Simulation summary

Formula & Space group & Case & Method & Remark & Result & expt. \\
\hline
Co2TiGe & Fm-3m & - & r2SCAN & - & net spin moment 0.50 μ_B/atom & saturation moment per atom 0.485 μB (L2_1 Heusler, 5 K, SQUID magnetometry) \\
Ti9S10 & P63/mmc & - & r2SCAN+rVV10 & - & mass density 4.26 g/cm³; formation energy ΔE$_{cp}$ relative to the most competing phases 45 meV atom⁻¹; E$_{coh}$ per atom 5.59 eV/atom; total DOS at the Fermi energy 0.25 per eV per atom & - \\
CeHfO$_{4}$ & I4$_{1}$/a & (112)-oriented surface & r2SCAN & - & ionisation energy 6.62 eV & - \\
Pa3AsN4 & P4/mmm & - & r2SCAN & - & net spin moment 0.00 μ_B/atom & - \\
Ag$_{3}$TiTaS$_{6}$ & P3 & - & r2SCAN+rVV10 & - & bulk modulus B$_{0}$ 66 GPa & - \\
Ti$_{2}$Ge$_{2}$SbTe & P4/nmm & - & r2SCAN & - & mass density 6.72 g/cm³; formation energy ΔE$_{cp}$ relative to the most competing phases 5 meV atom⁻¹; E$_{coh}$ per atom 4.19 eV/atom; total DOS at the Fermi energy 0.28 per eV per atom & - \\
Zn$_{2}$Sc$_{3}$In$_{5}$Sn$_{2}$O$_{18}$ & P3 & (01$\bar{1}$2)-oriented surface & r2SCAN & - & E$_{surf}$ 1.36 J/m2 & - \\
TiP$_{2}$O$_{7}$ & P2$_{1}$/c & - & G0W0@r2SCAN & - & one-shot GW band gap 5.77 eV & - \\
Ti$_{4}$N$_{5}$ & I4/m & (001)-oriented surface & r2SCAN & - & E$_{surf}$ 1.28 J/m2 & - \\
Ca$_{8}$As$_{2}$S$_{5}$ & P2$_{1}$/c & (10$\bar{1}$)-oriented surface & r2SCAN & - & E$_{surf}$ 0.54 J/m2 & - \\
La$_{3}$ZnAlO$_{7}$ & P6$_{3}$ & - & r2SCAN & - & modulus of rigidity 54 GPa; Young's modulus of elasticity 142 GPa & - \\
Pd$_{8}$BrF$_{15}$ & R3 & (01$\bar{1}$2)-oriented surface & r2SCAN & may be polar & E$_{surf}$ 0.62 J/m2 & - \\
NbNiB & Cmcm & - & r2SCAN & - & mass density 8.11 g/cm³; E$_{coh}$ per atom 6.35 eV/atom; total DOS at the Fermi energy 0.41 per eV per atom & - \\
Be$_{2}$C & Fm$\bar{3}$m & - & r2SCAN & - & modulus of rigidity 243 GPa; Young's modulus of elasticity 524 GPa & Young's modulus 350 GPa (cubic, 293 K) \\
Y$_{2}$WO$_{6}$ & C2/c & - & r2SCAN & - & self-trapping energy E$_{ST}$ for electrons 0.73 eV; electron polaron level depth (E$_{CBM}$ − ε$_{pol}$) 1.66 eV; self-trapping energy E$_{ST}$ of an electron polaron on a metal or metalloid atom 0.73 eV & - \\
ZrTa$_{2}$S$_{7}$ & P2$_{1}$/m & - & r2SCAN+rVV10 & - & bulk modulus B$_{0}$ 46 GPa & - \\
CsNbBAsO6 & Pna21 & (100) surface & r2SCAN & - & E$_{surf}$ 0.28 J/m2 & - \\
Cs$_{2}$La$_{2}$AsS$_{2}$ & R$\bar{3}$m & - & optB86b-vdW & - & interlayer slip barrier per unit area 0.00 meV Å⁻²; sliding barrier ΔE$_{slide}$ (larger value if there are two inequivalent gaps) 0.00 meV Å⁻² & - \\
Ba$_{3}$Ca$_{4}$H$_{12}$BrCl & P$\bar{6}$ & - & HSE06 & - & theoretical energy band gap 4.15 eV & - \\
BaSrTeSe & R3m & - & HSE06+D3 & - & theoretical direct band gap 2.88 eV; theoretical band gap with SOC 2.05 eV; mass density 5.13 g/cm³; formation energy ΔE$_{cp}$ relative to the most competing phases 35 meV atom⁻¹ & - \\
Tl$_{3}$CdBr$_{2}$Cl$_{3}$ & C2/m & - & r2SCAN+rVV10 & - & heat of formation -1.15 eV/atom & - \\
CaHfN$_{2}$ & R$\bar{3}$m & - & HSE06 & - & heat of formation -1.64 eV/atom & - \\
Zr2Fe2GeSi & Pmc21 & - & r2SCAN & - & mass density 6.91 g/cm³; formation energy ΔE$_{cp}$ relative to the most competing phases 1 meV atom⁻¹; E$_{coh}$ per atom 5.54 eV/atom; total DOS at the Fermi energy 0.28 per eV per atom & - \\
HfRuTe & F$\bar{4}$3m & - & r2SCAN+rVV10 & - & modulus of rigidity 68 GPa; Young's modulus of elasticity 180 GPa & - \\